Computed values

## NaTlIn$_2$Cl$_4$ (space group P2/m)
PET-OMat-S (machine-learned potential) results
bulk modulus: 20 GPa

## Pt2Si3 (space group P-3m1)
HSE06 results
calculated band gap: 0.00 eV

## K$_2$Al$_2$O$_2$TeS (space group Pmm2)
r²SCAN results
volume: 22.2 Å³ per atom

## Bi$_2$S$_2$Se (space group R3m)
rev-vdW-DF2 results
density: 6.911 g/cm³
mean distance to the nearest neighbour: 2.842 Å
lattice constant a: 4.076 Å
lattice constant c: 28.11 Å
mean distance from the Bi site to its 6 nearest neighbours: 2.898 Å

## BeLi2SiTe4 (space group I-42m)
MACE-MPA-0 (machine-learned potential) results
volume: 27.6 Å³ per atom

## TiAg$_6$Al$_5$ (space group Cmmm), biaxially strained by +1.5% in the (001) plane
r²SCAN results
longest distance from Al to its first shell of neighbours: 3.016 Å
strain normal to the (001) plane: -2.390 %

## La4CuAg2Ga (space group R-3m)
SevenNet-l3i5 (machine-learned potential) results
bulk modulus: 47 GPa

## YF3 (space group P63/mmc)
r²SCAN results
volume: 11.5 Å³ per atom
experimental value: YF3 (Pnma): volume 11.96 Å³/atom (diffraction)

## laitakarite (Bi4Se3) (space group R-3m)
r²SCAN+rVV10 results
formation energy: -0.30 eV per atom

## MnIr$_3$Pd (space group Imm2)
LDA results
remark: not the ground state
density of states within about 0.2 eV of the Fermi level: 1.155 states/eV per atom
spin polarisation near the Fermi level: 6.71 %
largest spin moment on one atom: 0.999 μB

## Sc$_2$SeTe$_2$ (space group R3m)
rev-vdW-DF2 results
volume: 27.4 Å³ per atom

## TiMo$_3$N$_4$ (space group P2/m)
r²SCAN results
formation energy: -0.85 eV per atom